{"compound": "rhombohedral Ge1 Hf1 O4", "space_group": "R-3m", "method": "DFT (PBEsol)", "electron band mass [mₑ]": 0.37}
{"compound": "rhombohedral Ir1 Li2 O6 Os1", "space_group": "R-3", "system": "(0001) plane strained biaxially by -1%", "method": "SevenNet-0 (machine-learned potential)", "strain energy per atom [meV/atom]": 1.008, "mean in-plane normal stress in the tension-positive convention [GPa]": -1.592}
{"compound": "YScAlN3", "space_group": "I4mm", "method": "MACE-MPA-0 (machine-learned potential)", "remark": "without LO-TO splitting", "top zone-centre optical mode [cm-1]": 686}
{"compound": "LuSnAlC2", "space_group": "P-4m2", "method": "PET-OMAD-S (machine-learned potential)", "formation enthalpy [eV per atom]": 0.77}
{"compound": "Nb3Cu", "space_group": "Pm-3m", "method": "r2SCAN meta-GGA", "DOS near EF (about ±0.2 eV) [states/eV per atom]": 1.228, "Fermi velocity averaged over the Fermi surface [10⁵ m/s]": 3.804}
{"compound": "trigonal S5 Se1 Sn3", "space_group": "P3m1", "system": "(0001)-plane biaxial strain: -2.25%, cell clamped out of plane", "method": "PBE0@PBE", "theoretical direct gap Eg,dir [eV]": 2.635}
{"compound": "monoclinic In1 O3 Sc1", "space_group": "Cm", "method": "r2SCAN+D3(BJ)", "remark": "doubtful: it includes the strain energy of another functional's geometry", "formation enthalpy [eV per atom]": -2.80}
{"compound": "rhombohedral Co1 Ni1 Si2 W2", "space_group": "R-3m", "method": "DFT-LDA", "net spin moment [μ_B/atom]": 0.22}
{"compound": "monoclinic Al3 Cd2 In1 O8", "space_group": "Cm", "system": "(001) plane strained biaxially by +4.5%", "method": "HSE06@PBE", "theoretical electronic band gap [eV]": 2.45}
{"compound": "hexagonal Nb1 Te2", "space_group": "P6_3/mmc", "method": "PBE+D3(BJ)", "mean atomic volume [Å³ per atom]": 24.9, "lab value": "Nb1 Te2 (C2/m): volume 26.20 Å³/atom (diffraction)"}
{"compound": "cubic SrTiO3", "space_group": "Pm-3m", "method": "r2SCAN meta-GGA", "mean atomic volume [Å³ per atom]": 12.0, "lab value": "volume 11.91 Å³/atom (diffraction)"}
{"compound": "K4ZnP2", "space_group": "R-3m", "system": "+4.5% shear strain between [0001] and [1-100]", "method": "r2SCAN meta-GGA", "mean distance to the closest neighbouring atom [Å]": 2.818, "shortest Zn–X distance (X in the first shell) [Å]": 2.195, "distance from zinc to the furthest atom in its first coordination sphere [Å]": 2.195}
{"compound": "GeSc2Te4", "space_group": "Cccm", "method": "SevenNet-0 (machine-learned potential)", "mean atomic volume [Å³ per atom]": 29.8}
{"compound": "CaCl2-type CaBr2", "space_group": "Pnnm", "system": "(100) plane strained biaxially by -1.2%", "method": "DFT (PBEsol)", "remark": "without LO-TO splitting", "top zone-centre optical mode [cm-1]": 219}
{"compound": "tetragonal Ag1 In1 Se2", "space_group": "P4/nmm", "system": "(001) plane strained biaxially by +3%", "method": "DFT (PBEsol)", "DOS near EF (about ±0.2 eV) [states/eV per atom]": 0.319, "mean in-plane normal stress in the tension-positive convention [GPa]": 2.466}
{"compound": "tetragonal Ca1 Cu2 Si1 Te4", "space_group": "I-42m", "method": "DFT (PBEsol)", "mh* (harmonic average over directions) [mₑ]": 0.457}
{"compound": "tetragonal Na3 O4 V1", "space_group": "I-42m", "method": "DFT (PBE)", "remark": "doubtful", "mh* (harmonic average over directions) [mₑ]": 8.364}
{"compound": "monoclinic Nb1 O6 Rb2 Ta1", "space_group": "Pm", "system": "constrained to the K2TaNbO6 lattice", "method": "PBE0@PBE", "theoretical electronic band gap [eV]": 4.41}
{"compound": "orthorhombic Al1 Co2 Mo1", "space_group": "Cmmm", "method": "PET-OMat-S (machine-learned potential)", "mean atomic volume [Å³ per atom]": 12.5}
{"compound": "rhombohedral In2 N7 Sc5", "space_group": "R-3m", "method": "WC", "mean atomic volume [Å³ per atom]": 11.7}
{"compound": "wurtzite ZnSe", "space_group": "P63mc", "system": "-2% biaxial strain in the (0001) plane", "method": "HSE06@PBE", "theoretical direct gap Eg,dir [eV]": 2.198, "lab value": "unstrained ZnSe (wurtzite, P63mc): band gap 2.8 eV"}
{"compound": "tetragonal Al1 K1 Nb2 O6", "space_group": "P4/mmm", "system": "constrained to the KScNb2O6 lattice", "method": "DFT (PBE)", "theoretical electronic band gap [eV]": 0.00}
{"compound": "cotunnite-type CaH2", "system": "(010)-plane biaxial strain: -2.4%, cell clamped out of plane", "method": "PBE+D3(BJ)", "theoretical direct gap Eg,dir [eV]": 3.703}
{"compound": "Mo1 Re1 S4", "system": "freestanding sheet, in-plane εxx = εyy = -0.8%", "method": "r2SCAN meta-GGA", "electron work function [eV]": 4.64}
{"compound": "Sn3GeSe8", "space_group": "P2/m", "method": "r2SCAN meta-GGA", "remark": "doubtful: it includes the strain energy of another functional's geometry", "formation enthalpy [eV per atom]": -0.34}
{"compound": "cubic Ba1 Ge1 O6 Sr1 Zr1", "space_group": "F-43m", "method": "MACE-MPA-0 (machine-learned potential)", "arithmetic mean of the Voigt and Reuss shear moduli [GPa]": 92.79, "modulus of elasticity (Hill average) [GPa]": 231.7, "elastic constant C11 [GPa]": 271.1, "elastic constant C12 [GPa]": 94.47, "elastic constant C44 [GPa]": 95.91, "Hill-averaged Poisson ratio": 0.248}
{"compound": "AgTaO3", "space_group": "Pm-3m", "system": "-2% biaxial strain in the (001) plane", "method": "DFT (PBEsol)", "remark": "without LO-TO splitting", "top zone-centre optical mode [cm-1]": 649}
{"compound": "B2 MgSc", "system": "-2% [110] uniaxial strain", "method": "r2SCAN meta-GGA", "mass density [g/cc]": 2.491, "mean distance to the closest neighbouring atom [Å]": 3.094, "shortest Sc–X distance (X in the first shell) [Å]": 3.094, "distance from scandium to the furthest atom in its first coordination sphere [Å]": 3.121, "mean transverse strain ε_trans [%]": 0.582}
{"compound": "orthorhombic Co1 Ni1 Pt2", "space_group": "Cmmm", "system": "(010)-plane biaxial strain: +2%, cell clamped out of plane", "method": "vdW-DF-cx", "DOS near EF (about ±0.2 eV) [states/eV per atom]": 1.341, "Fermi velocity averaged over the Fermi surface [10⁵ m/s]": 2.831, "spin polarisation in the vicinity of the Fermi level [%]": -62.44, "largest atomic spin magnetic moment [μ_B]": 1.865}
{"compound": "BaSrSb4O12", "space_group": "P2/m", "system": "-0.75% biaxial strain in the (001) plane", "method": "DFT (PBE)", "distance from barium to the furthest atom in its first coordination sphere [Å]": 2.689, "perpendicular strain ε⊥ along the (001) normal [%]": 0.693}
{"compound": "monoclinic Hf1 N2 Ti1", "space_group": "C2/m", "system": "constrained to the HfZrN2 lattice", "method": "r2SCAN meta-GGA", "mean distance to the closest neighbouring atom [Å]": 2.236, "average Ti-site bond length (6 nearest neighbors) [Å]": 2.272}
{"compound": "tetragonal Hg1 Si1 Te4 Zn1", "space_group": "I-4", "method": "DFT (PBE)", "arithmetic mean of the Voigt and Reuss shear moduli [GPa]": 14.02, "modulus of elasticity (Hill average) [GPa]": 35.35, "elastic constant C11 [GPa]": 39.29, "elastic constant C12 [GPa]": 12.76, "elastic constant C13 [GPa]": 20.70}